orthorhombic BaAg2SiS4 (No. 23) (pH: 7) was studied in a Pourbaix diagram (r2SCAN, with tabulated energies of ions and oxides), where its Pourbaix decomposition energy at pH 7 and 1.23 V equals 4.34 eV/atom, its proportion of atoms other than O and H forming aqueous or gaseous species at 1.23 V and pH 7 equals 100 % and its volume of oxygen-bearing solid decomposition products relative to the original volume at 1.23 V and pH 7 equals 0.0.
two-layer pseudowollastonite (calcium metasilicate) was studied in HSE06, where its calculated minimum direct band gap equals 6.58 eV.
ferroelectric LiTaO3 (R3c) was studied in PBEsol with ACBN0's U's, where its ⟨U_p⟩ (ACBN0, most electronegative anion) equals 8.8 eV.
The (112) surface of Ag16Zn8Sn7VTe8S24 (Cm) was studied in r2SCAN+rVV10 (remark: may be polar), where its γ_surf equals 0.63 J/m^2.